First-principles data

Calculations on MoNi14Ge (space group P4/mmm) with DFT-r2SCAN yield an average volume per atom of 10.9 A^3/atom.
Calculations on trigonal Cs2LiRuCl6 (space group #164) with r²SCAN+rVV10 yield an average volume per atom of 26.1 A^3/atom.
With DFT-r2SCAN, we obtain for monoclinic MgPd8Cu2 (space group #12) an average volume per atom of 14.4 A^3/atom.
Calculations on monoclinic Sc3Zr2Ni2 (space group #12) with DFT-r2SCAN yield an average volume per atom of 19.7 A^3/atom.
With DFT-r2SCAN, we obtain for monoclinic Na2IrH2F8 (space group #12) an average volume per atom of 11.4 A^3/atom.
Calculations on hungchaoite (MgB4O5(OH)4·7H2O) with r²SCAN+rVV10 yield an average volume per atom of 8.2 A^3/atom. Measurements on MgB4O5(OH)4·7H2O (P-1) find a volume of 8.56 Å³/atom (diffraction).
With DFT-r2SCAN, we obtain for tetragonal CaLa3Zn2 (space group #123) an average volume per atom of 31.4 A^3/atom.
With DFT-r2SCAN, we obtain for monoclinic PuTaO6 (space group #12) an average volume per atom of 14.6 A^3/atom.